Calculated properties

DFT-PBEsol run on AlHf3P (#63) finished: lowest optical phonon at the zone centre (negative if imaginary) = 63.18 cm⁻¹
vdW-DF2 run on AsAt3 (#148) finished: lowest optical phonon at the zone centre (negative if imaginary) = 25.33 cm⁻¹
PET-OMat-S+D3(BJ) (machine-learned potential) run on KTlCdSiS4 (I222) finished: lowest optical phonon at the zone centre (negative if imaginary) = 35.91 cm⁻¹
MACE-MPA-0 (machine-learned potential) run on PdNi2 (P-3m1) finished: lowest optical phonon at the zone centre (negative if imaginary) = 97.18 cm⁻¹
rev-vdW-DF2 run on KHCl2 (#11) finished: lowest optical phonon at the zone centre (negative if imaginary) = 43.61 cm⁻¹
PET-OMAD-S (machine-learned potential) run on AlV5C2 (#187) finished: lowest optical phonon at the zone centre (negative if imaginary) = -75.96 cm⁻¹
PET-OMAD-S+D3(BJ) (machine-learned potential) run on C10H6O6 (#15), at 1.5 GPa finished: lowest optical phonon at the zone centre (negative if imaginary) = 67.71 cm⁻¹
MACE-MPA-0 (machine-learned potential) run on Ga2Ti6Se (#225) finished: lowest optical phonon at the zone centre (negative if imaginary) = -38.21 cm⁻¹
DFT-PBEsol run on GaPt2PdSc4 (#166) finished: lowest optical phonon at the zone centre (negative if imaginary) = 33.56 cm⁻¹
MACE-MPA-0 (machine-learned potential) run on Ir3PuB2 (#191), +0.8% (0001) biaxial strain finished: lowest optical phonon at the zone centre (negative if imaginary) = 69.97 cm⁻¹
DFT (LDA) run on AlSe (aluminum monoselenide), 2D slab finished: lowest optical phonon at the zone centre (negative if imaginary) = 58.66 cm⁻¹
PET-OMAD-S (machine-learned potential) run on SnAuSb (#216) finished: lowest optical phonon at the zone centre (negative if imaginary) = 91.69 cm⁻¹
DFT-PBEsol run on vacancy-ordered double perovskite cesium chloroplatinate finished: lowest optical phonon at the zone centre (negative if imaginary) = 49.18 cm⁻¹, mean electronic relative permittivity = 3.245, long-wavelength refractive index (mean over directions) = 1.801, birefringence (extraordinary less ordinary index) = 0.000; vs measured: refractive index = 1.757 (on a powder)
MACE-MPA-0 (machine-learned potential) run on Mg2FeH6 (magnesium iron hexahydride) (#225), +2.25% [110]/[001] shear strain finished: lowest optical phonon at the zone centre (negative if imaginary) = 179.6 cm⁻¹
r²SCAN+D3(BJ) run on C6H6BrN (P21/m), at 1.5 GPa finished: lowest optical phonon at the zone centre (negative if imaginary) = 31.20 cm⁻¹
MACE-MPA-0 (machine-learned potential) run on Ga4InAlAg2La2 (#25) finished: lowest optical phonon at the zone centre (negative if imaginary) = 47.35 cm⁻¹